First-principles data

Within r²SCAN, the iridium lead boride Ir3PbB in #166 is found to have a volume of 15.0 Å³/atom.
Within GGA-PBEsol, the zirconium palladium indium phosphide Zr2Pd2InP in #122 (biaxial ε∥ = +1.5%, (100) plane) is found to have a volume of 19.6 Å³/atom.
Experimentally, MgB4 (Pnma) has a volume of 9.04 Å³/atom (diffraction). Within HSE, MgB4 (magnesium tetraboride) in #62 is found to have a volume of 8.8 Å³/atom.
the bismuth indium sulfide Bi3InS6 in #160 (at a pressure of 1.5 GPa) was studied in MACE-MPA-0+D3(BJ) (machine-learned potential), where its volume equals 24.0 Å³/atom.